First-principles data

cubic Cd$_3$PbTe$_4$ (P$\bar{4}$3m) / PBEsol / calculated smallest direct gap 1.271 eV
orthorhombic AgAu$_5$Cu (Imm2) / PBEsol / lattice constant a 2.875 Å / lattice constant b 3.908 Å / lattice constant c 20.23 Å / density 16.90 g/cm³ / mean distance to the nearest neighbour 2.784 Å
TiMnAs (P-62m) / PBEsol / formation energy -0.74 eV/atom
tetragonal Mo$_4$Nb$_3$Ru (P4/mmm) / MACE-MPA-0 (machine-learned potential) / volume 16.3 Å³/atom
monoclinic Au$_7$Ga$_2$In$_2$ (C2/m) / PET-OMAD-S (machine-learned potential) / shear modulus (Hill average) 13.96 GPa / Young's modulus (Hill average) 39.92 GPa / Poisson's ratio (Hill average) 0.430 / longitudinal speed of sound in a polycrystal 2.877 km/s / transverse speed of sound in a polycrystal 1.010 km/s / elastic Debye temperature 127.5 K
tetragonal AlReV$_2$ (P4$_2$/mmc) / MS1 / reflectance at 589 nm 58.30 % / refractive index at 589 nm 4.275 / extinction coefficient at 589 nm 3.631 / refractive index at 193 nm 1.192 / extinction coefficient at 193 nm 2.134
rhombohedral CdMg$_3$Se$_2$Te$_2$ (R3m) / PBEsol / electron effective mass 0.14 m_e
trigonal C$_3$Hf$_5$TaV (P3m1) / PET-OMat-S (machine-learned potential) / volume 16.2 Å³/atom
orthorhombic Fe$_7$Pt (Pmmm) / HSE06 / calculated band gap 0.00 eV
trigonal In$_3$Pt$_2$ (P$\bar{3}$m1), uniaxially strained by -4.5% along [0001], zero transverse strain / optB86b-vdW / density of states within about 0.2 eV of the Fermi level 0.235 states/eV per atom
cubic barium zirconium oxide, ε$_{biax}$ = -3% in the (110) plane / vdW-DF-C09 / hole mass (harmonic mean over directions) 1.176 m_e / energy relative to the unstrained cell 29.32 meV/atom / mean in-plane stress, positive in tension -11.25 GPa
trigonal S$_2$Se$_4$TiZr$_2$ (P3m1), ε$_{biax}$ = +2% in the (0001) plane / LDA (remark: doubtful: the gap is so narrow that the bands may be crossed or inverted) / calculated band gap 0.08 eV
Al2SSeTe (P1), P1 order with 62% unlike pairs / PBEsol (remark: doubtful: it relaxed to a cell whose proportions differ from the given one's by over 8%) / calculated band gap 1.48 eV
cubic Mo$_{15}$W (Pm$\bar{3}$m) / LDA / calculated band gap 0.00 eV
monoclinic Cr$_2$GaNaO$_8$ (C2/m) / r2SCAN / electron effective mass 2.42 m_e
tetragonal MgMnNNi$_2$ (P4/mmm) / LDA+SOC / magnetic moment 0.21 μB/atom
Pb2Cr3As2O2 (I-4m2) / PBEsol / volume 16.5 Å³/atom
K2NiF4-type calcium orthosilicate, at 8 GPa / PET-OMat-S+D3(BJ) (machine-learned potential) / volume 10.2 Å³/atom [experiment: Ca2SiO4 (P21/c) at ambient pressure: volume 12.24 Å³/atom (diffraction)]
Mn3WO6 (R-3), -0.5% uniaxial strain along [11-20] / HSE06 (remark: not the ground state) / largest spin moment on one atom 4.562 μB [experiment: unstrained Mn3WO6 (Ni3TeO6-type, R3): ordered moment 4.2 μB (for Mn, 5 K, neutron powder diffraction)]
SnCdSSe (P2/m), -0.8% biaxial strain in the (001) plane / PBEsol / volume 23.0 Å³/atom
tetragonal C$_2$CaCoCr (I$\bar{4}$m2), parallel (FM) spin order / r2SCAN (remark: doubtful) / volume 12.3 Å³/atom
β-indium(II) selenide (P6$_3$/mmc), ε_[0001] = -2%, uniaxial / PET-MAD-S 1.6+D3(BJ) (machine-learned potential) (remark: without LO-TO splitting) / highest zone-center phonon 233 cm-1 [experiment: unstrained InSe (P63/mmc): highest zone-centre phonon 227 cm⁻¹ (micro-Raman at room temperature)]
orthorhombic AsBInP (Pmn2$_1$) / MACE-MPA-0 (machine-learned potential) / volume 19.6 Å³/atom
V2AgO6 (P-1) / r2SCAN (remark: doubtful: it includes the strain energy of another functional's geometry) / formation energy -2.01 eV/atom